{"compound": "Zn8Hg", "space_group": "I4/mmm, No. 139", "method": "PBEsol", "electronic DOS in a window of about ±0.2 eV centered on the Fermi energy [states/eV per atom]": 0.318}
{"compound": "Pt2Mg", "space_group": "P-62m, No. 189", "method": "r²SCAN+SOC", "electronic DOS in a window of about ±0.2 eV centered on the Fermi energy [states/eV per atom]": 0.445}
{"compound": "In4RhCu", "space_group": "I422", "method": "HSE06", "electronic DOS in a window of about ±0.2 eV centered on the Fermi energy [states/eV per atom]": 0.322}
{"compound": "AlNiCuMg", "space_group": "F-43m, No. 216", "method": "PBEsol", "electronic DOS in a window of about ±0.2 eV centered on the Fermi energy [states/eV per atom]": 0.358, "average vF [10⁵ m/s]": 8.625, "Hill shear modulus [GPa]": 57.13, "modulus of elasticity (Hill average) [GPa]": 147.8, "elastic constant C11 [GPa]": 157.9, "elastic constant C12 [GPa]": 99.71}
{"compound": "GaPt2Sc", "space_group": "I-4m2, No. 119", "method": "r2SCAN", "electronic DOS in a window of about ±0.2 eV centered on the Fermi energy [states/eV per atom]": 0.315, "average vF [10⁵ m/s]": 6.728, "free-carrier plasma energy averaged over all directions [eV]": 5.002, "ab-plane unscreened plasma frequency [eV]": 5.357, "unscreened plasma frequency along c [eV]": 4.203, "product of resistivity and electron mean free path, averaged over directions [10⁻¹⁶ Ω m²]": 14.30}
{"compound": "MgHf2Au3", "space_group": "P4/mmm", "method": "HSE06", "electronic DOS in a window of about ±0.2 eV centered on the Fermi energy [states/eV per atom]": 0.632}
{"compound": "CuPtMo5Nb", "space_group": "Pmm2, No. 25", "method": "r²SCAN+SOC", "electronic DOS in a window of about ±0.2 eV centered on the Fermi energy [states/eV per atom]": 1.004}
{"compound": "Mo2IrNi", "space_group": "Pmmm", "method": "BEEF-vdW", "electronic DOS in a window of about ±0.2 eV centered on the Fermi energy [states/eV per atom]": 0.761, "average vF [10⁵ m/s]": 3.731}
{"compound": "IrV5", "space_group": "Cmmm, No. 65", "method": "LDA", "electronic DOS in a window of about ±0.2 eV centered on the Fermi energy [states/eV per atom]": 0.657}
{"compound": "Cu2LaMg", "space_group": "Fm-3m, No. 225", "system": "+3.6% biaxial strain in the (111) plane", "method": "optB88-vdW", "electronic DOS in a window of about ±0.2 eV centered on the Fermi energy [states/eV per atom]": 0.719, "average vF [10⁵ m/s]": 4.122, "average in-plane stress (tensile positive) [GPa]": 2.956}
{"compound": "Mo3AlV4", "space_group": "Fmmm, No. 69", "method": "HISS", "electronic DOS in a window of about ±0.2 eV centered on the Fermi energy [states/eV per atom]": 0.437}
{"compound": "Zr2Al3", "space_group": "Fdd2", "method": "r2SCAN", "electronic DOS in a window of about ±0.2 eV centered on the Fermi energy [states/eV per atom]": 0.524}
{"compound": "L12 Mn3Ge", "system": "-2.4% uniaxial strain along [001]", "experiment": "unstrained Mn3Ge (Pm-3m): ordered moment = 0.87 μB (powder, for Mn, saturation magnetisation per Mn)", "method": "PBEsol", "electronic DOS in a window of about ±0.2 eV centered on the Fermi energy [states/eV per atom]": 1.106, "average vF [10⁵ m/s]": 1.910, "spin polarization near the Fermi level [%]": 60.37, "largest local magnetic moment (spin contribution) [Bohr magnetons]": 1.694, "energy relative to the unstrained structure [meV/atom]": 1.168, "longitudinal stress in uniaxial tension (+) or compression (−) [GPa]": -1.310}
{"compound": "TiZrSi", "space_group": "I4/mmm, No. 139", "system": "-1.2% biaxial strain in the (001) plane", "method": "HSE06", "electronic DOS in a window of about ±0.2 eV centered on the Fermi energy [states/eV per atom]": 0.720, "energy relative to the unstrained structure [meV/atom]": 4.608, "average in-plane stress (tensile positive) [GPa]": -3.559}
{"compound": "Lu2S", "space_group": "P6_3mc, No. 186", "method": "PBEsol", "electronic DOS in a window of about ±0.2 eV centered on the Fermi energy [states/eV per atom]": 0.725, "Hill shear modulus [GPa]": 36.25, "modulus of elasticity (Hill average) [GPa]": 93.84, "elastic constant C11 [GPa]": 120.9, "elastic constant C12 [GPa]": 54.51, "elastic constant C13 [GPa]": 51.29}
{"compound": "B11 AgTi", "method": "optB88-vdW", "electronic DOS in a window of about ±0.2 eV centered on the Fermi energy [states/eV per atom]": 0.517, "average vF [10⁵ m/s]": 3.750}